Simulation summary

DFT (PBEsol) run on stannite copper manganese tin sulfide (#121), +1.5% (001) biaxial strain finished: total magnetic moment per atom = 0.60 μB per atom; vs expt.: unstrained Cu2MnSnS4 (I-42m): saturation moment per atom = 0.5875 μB (in a saturating field, 1.4 K, vibrating-sample magnetometry)
DFT (PBEsol) run on SrTi₂HfO₆ (#155) finished: total magnetic moment per atom = 0.11 μB per atom
r2SCAN meta-GGA run on FeCoPdNi (#47), +1.5% (100) biaxial strain finished: total magnetic moment per atom = 1.46 μB per atom; vs expt.: unstrained Fe0.25Co0.25Ni0.25Pd0.25 (alloy, Fm-3m): saturation moment per atom = 1.458 μB (50 K, isothermal magnetization curve)
PBE+D3(BJ) run on vanadous chloride (VCl₂) (#12), strained +4.5% in shear between [010] and [001] finished: total magnetic moment per atom = 0.00 μB per atom
DFT (PBE) run on KMnP (P4/nmm), at 8 GPa (remark: not the ground state) finished: total magnetic moment per atom = 0.41 μB per atom
AM05 run on CdMnS₂ (#8) finished: total magnetic moment per atom = 0.00 μB per atom
DFT (PBE) run on TiV₂NbO₈ (#6), strained +2.25% in shear between [010] and [100] finished: total magnetic moment per atom = 0.23 μB per atom
DFT-LDA run on iron(III) oxychloride (FeOCl) (#13), +1% axial strain in the [100] direction finished: total magnetic moment per atom = 0.00 μB per atom
DFT (PBEsol) run on Fe₂PtNi₅ (#65) finished: total magnetic moment per atom = 1.17 μB per atom
DFT (PBE) run on VCoB3 (Cmcm) finished: total magnetic moment per atom = 0.00 μB per atom
DFT (PBEsol) run on VTaO₄ (#119), -3% (110) biaxial strain, out-of-plane dimension fixed finished: total magnetic moment per atom = 0.31 μB per atom
AM05 run on ThCr2Si2-type LaCo2P2 (I4/mmm), spins alternating (100) planes finished: total magnetic moment per atom = 0.00 μB per atom; vs expt.: LaCo2P2 (tetragonal, I4/mmm): saturation moment per atom = 0.156 μB (magnetic measurement)